vdW-DF predicts that LaAuSn (#186) (+1% equibiaxial strain in (0001)) has an E_strain of 2.069 meV/atom and a mean in-plane stress (negative in compression) of 1.161 GPa.
DFT (r2SCAN) predicts that rhombohedral aluminum carbide (under uniaxial strain of +1% in the [11-20] direction) has a volume per atom of 11.5 Å³ per atom. Experiment gives unstrained Al4C3 (R-3m) a volume of 11.42 Å³/atom (diffraction).
DFT (PBEsol) predicts that K2AgAs (#63) (remark: doubtful) has a static k value of 12.0.
PBEsol+DMFT gives defect chalcopyrite manganese gallium selenide (-3.6% equibiaxial strain in (001)) a max. long-lived d moment (PM state) of 4.790 μB and a largest instantaneous d-shell magnetic moment of 4.812 μB.
PET-MAD-S 1.6 (machine-learned potential) gives AlMo4 (#87) a ΔHf of -0.15 eV/atom.
hybrid DFT (HSE06) gives LaNiRuSi2 (#119) (at the lattice parameters of LaNiRuGe2) a near-Fermi-level density of states (DOS, window half-width ≈ 0.2 eV) of 0.321 states/eV per atom.
DFT (PBEsol) gives barium gallate (#40) a bulk modulus B of 80 GPa.
PET-MAD-S 1.6+D3(BJ) (machine-learned potential) predicts that ordered BeCl1.5I0.5 (#8) has a wavenumber of the lowest-lying optical phonon at the Brillouin zone centre (negative if imaginary) of 54.55 cm-1.
PET-OMat-S (machine-learned potential) predicts that BaSrLa2Zn4Si4 (#12) has a polycrystalline shear wave velocity of 2.911 km s⁻¹ and an elastic-constant Debye temperature TD of 331.0 K.
DFT-LDA gives Na2SnZrSe2S2 (#10) a ΔHf of -1.28 eV/atom.
DFT (r2SCAN) gives KAlPH (P63mc) a volume per atom of 20.2 Å³ per atom.
DFT (PBEsol) gives L11 PtPd an a-axis lattice constant of 2.749 Å, a lattice parameter c of 13.50 Å, a D_calc of 17.00 g/cc and a mean NN distance of 2.749 Å.
AK13 predicts that CaTlO6I (#149) (at the lattice parameters of BaTlO6I) has an orientationally averaged electronic relative permittivity εr,∞ of 3.287 and a direction-averaged n(0) of 1.813.
PET-MAD-S 1.6 (machine-learned potential) gives CaV2O6 (C2/m) (-4.5% biaxial strain in the (001) plane, other dimensions held) an E_strain of 20.68 meV/atom and a mean in-plane stress (negative in compression) of -5.494 GPa.
DFT (PBEsol) gives BaCuInSn2 (#44) a bulk resistivity at room temperature of 23.2 μΩ·cm.
LDA (VWN) gives Rb2InScS4 (#10) a calculated energy gap of 1.24 eV.